According to r²SCAN+rVV10, a platinum atom occupying a cobalt lattice site in Al₂CoLaMg (P4/mmm) (1 out of 8) has an average DOS within approximately ±0.4 eV of the Fermi level of 0.390 states/eV per atom.
At the HSE06 level, KZrSe2F (P21/m) shows a calculated largest energy gap near the Fermi level of 1.969 eV and a calculated E_LUMO − E_HOMO of 1.969 eV.
At the HSE03 level, the (100) surface of Ni3Si (I4/mmm) (5.2 Å film) (remark: doubtful: it includes the strain energy of another functional's geometry) shows an E_surf of 2.19 J/m².
At the HSE06 level, Al substituting for In in wurtzite InAs (P63mc) (25% Al) (remark: doubtful) shows a calculated largest energy gap near the Fermi level of 0.818 eV and a calculated E_LUMO − E_HOMO of 0.818 eV. Measurements on InAs (wurtzite, P63mc) find a band gap of 0.48 eV (nanostructure, 10 K, polarized photocurrent spectroscopy).
According to r2SCAN, NbNi₈ (I4/mmm) (remark: doubtful) has a G_Hill of 92.48 GPa, a Young's modulus (Voigt–Reuss–Hill average) of 243.7 GPa, an elastic modulus C11 of 366.5 GPa, an elastic modulus C12 of 111.7 GPa, an elastic modulus C13 of 186.5 GPa and an elastic modulus C33 of 298.7 GPa.
According to N12, Al₂Co₅Pt (Amm2) has a calculated band gap Eg of 0.00 eV.
According to PBEsol+DMFT, a neutral gallium antisite on the platinum site (5-fold site) in Ga₄MnPt₃Y₂ (P-4m2) (30-atom simulation cell) has a maximum dynamically screened moment of a d shell in the paramagnetic state of 3.161 μ_B and a largest instantaneous d-electron local moment of 3.395 μ_B.
At the PBEsol level, Cu₄NiS₇Si₂ (P1) shows a unit cell dimension a of 5.199 Å, a unit-cell parameter b of 6.256 Å and a c of 8.062 Å.